Calculated properties

Formula	Symmetry	experimental value	Theory	Volume [Å^3/atom]
CoPa2O6	Pbcn, #60	-	r2SCAN+U	12.3
barium metaantimonate	P-31m, #162	volume 15.59 Å³/atom (294 K, diffraction)	r2SCAN+rVV10	15.6
CsTlI2	Fm-3m	-	HSEsol	40.6
TaReB	Cmcm, #63	-	PBE	12.6
LaCrC2	Amm2, #38	-	r2SCAN	14.8
Sr2Bi	I4/mmm, #139	volume 36.98 Å³/atom (diffraction)	PBE	40.0
Pd5Cu10Sn3	I4mm	-	PBEsol	14.1
Ca4PbO5	P21/m, #11	-	r2SCAN+rVV10	14.6
YTi3N5	Cm, #8	-	r2SCAN	12.6
U2Cr	P6/mmm	-	r2SCAN	16.9
LuRu3Be2	P6/mmm, #191	-	r2SCAN	14.2
titanium(III) oxide chloride	Pmmn, #59	volume 17.06 Å³/atom (diffraction)	r2SCAN+rVV10	16.9
thallium(I) metaborate	R32, #155	TlBO2 (P41): volume 15.91 Å³/atom (diffraction)	r2SCAN	17.8
LaCeSc2O6	Pmc21, #26	-	r2SCAN+U	13.2
CsMoCl4	Amm2, #38	-	r2SCAN+U	32.7
K3O(N3)	P4/mbm, #127	-	r2SCAN+rVV10	19.3